DFT results

Within PET-OMat-S (machine-learned potential), HfCo4Ga3 (I4/mmm) is found to have a bulk elastic modulus of 164 GPa.

Within DFT-PBEsol, Ti8AsP3Sb4 (I4/mmm) is found to have a minimum optical phonon frequency ω_min at the Γ point (imaginary modes negative) of -91.68 cm-1.

Within MACE-MPA-0 (machine-learned potential), Hf3Zr2N4 (C2/m) ((001) biaxial strain, ε = -1.2%) is found to have an E_strained − E_unstrained of 5.149 meV/atom and a half-trace of the in-plane stress tensor (compression negative) of -5.320 GPa.

Ir3Rh3Pt2Al8 (Fmm2) (Fmm2 order with 71% unlike pairs) was studied in LDA+SOC, where its DOS within ~0.4 eV of EF equals 0.282 states/eV per atom.

Experiment gives C5H5Br5 (P21/c) a = 10.635, b = 8.46, c = 11.203 Å (single crystal, 150 K, single-crystal X-ray diffraction, on the paper's own axes). C5H5Br5 (P21/c) was studied in r2SCAN+D3(BJ), where its lattice parameter along the a axis equals 10.63 Å, its unit cell dimension b equals 8.400 Å, its c equals 11.18 Å, its ρ equals 3.150 g/cm³, its mean nearest-neighbour distance equals 1.378 Å and its lattice angle β of the conventional cell equals 101.0 °.

Within optB88-vdW, PbZn2O3 (Immm) (lattice parameters set to BaZn2O3 values) is found to have a VRH shear modulus G of 37.39 GPa, an aggregate Young's modulus Y (VRH) of 99.76 GPa, a Voigt-Reuss-Hill Poisson ratio ν_VRH of 0.334, a longitudinal wave speed cL in a polycrystal of 4.367 km s⁻¹ and a vt (polycrystal) of 2.181 km s⁻¹.

C10H4N4S4 (P21/c) was studied in r2SCAN+D3(BJ) (remark: without LO-TO splitting), where its highest Γ-point phonon frequency equals 3241 cm-1.

Within HSE12s, GeBi4Se7 (P-3m1) is found to have a calculated Eg of 0.82 eV.

Pb3SeTe2 (I4/mmm) was studied in WC, where its V/N equals 32.4 Å³/atom.

Within DFT-r2SCAN, PdPtSi2 (P4mm) (under uniaxial strain of -0.5% in the [100] direction) is found to have a c of 4.954 Å, a ρ of 10.35 g/cm³, a mean nearest-neighbour distance of 2.433 Å, a minimum first-shell distance around Si of 2.429 Å, a longest Si bond length in the first coordination shell of 2.544 Å and an average transverse strain of 0.182 %.

BeZnSi2P4 (Aem2) was studied in LAK (remark: doubtful: it includes the strain energy of another functional's geometry), where its configurational energy (I-4 ordering taken as zero) equals 44.15 meV/atom.

Within PET-OMAD-S (machine-learned potential), Ba2LuWO6 (Fm-3m) is found to have a minimum optical phonon frequency ω_min at the Γ point (imaginary modes negative) of -39.08 cm-1.

C10H8N6 (P21) was studied in HSE06+D3, where its calculated lowest direct bandgap equals 4.971 eV.

Within mTASK, MgMnF6 (P312) is found to have a net magnetization of 0.38 μ_B/atom.

Within rVV10, C4H10N4O2 (P21/c) (remark: doubtful) is found to have an electron band mass of 2.73 mₑ.

Nd4InTe2S (I4/mmm) (on the lattice of La4InTe2S) was studied in DFT-PBEsol, where its net magnetization equals 1.79 μ_B/atom.

MoVPt2Se8 (P2/m) was studied in DFT-HSE06, where its net magnetization equals 0.28 μ_B/atom.

Within DFT-r2SCAN, Ba2GaNbO6 (P4/mmm) (uniaxial ε_[100] = -2.4%, ε⊥ = 0) is found to have a minimum optical phonon frequency ω_min at the Γ point (imaginary modes negative) of -131.1 cm-1.

In6P4SbAs (C222) was studied in DFT-HSE06, where its calculated lowest direct bandgap equals 0.774 eV.

CdAl4Sb4Se (R3m) (uniaxial ε_[11-20] = +2.4%, ε⊥ = 0) was studied in DFT-PBEsol, where its hole conductivity effective mass (directional harmonic mean) equals 0.175 mₑ, its E_strained − E_unstrained equals 4.550 meV/atom and its σ (uniaxial, tension positive) equals 2.104 GPa.

Ag3Rh3Ni6Al4 (Cm) was studied in MACE-MPA-0 (machine-learned potential), where its V/N equals 13.4 Å³/atom.

V2CrRu9 (P4/mmm) was studied in DFT-r2SCAN, where its elastic stiffness coefficient c33 equals 441.5 GPa, its elastic stiffness coefficient c44 equals 207.5 GPa, its Voigt-Reuss-Hill Poisson ratio ν_VRH equals 0.279, its longitudinal wave speed cL in a polycrystal equals 6.835 km s⁻¹, its vt (polycrystal) equals 3.783 km s⁻¹ and its Debye temperature from elastic constants equals 529.1 K.

CoTi2Se4 (C2/m) was studied in BEEF-vdW, where its DOS within ~0.2 eV of EF equals 0.587 states/eV per atom, its near-EF spin polarization equals -39.94 % and its largest local magnetic moment (spin contribution) equals 1.520 μ_B.

Within MACE-MPA-0 (machine-learned potential), Mo2CrRuN4 (P-3m1) is found to have a formation energy of -0.21 eV atom⁻¹.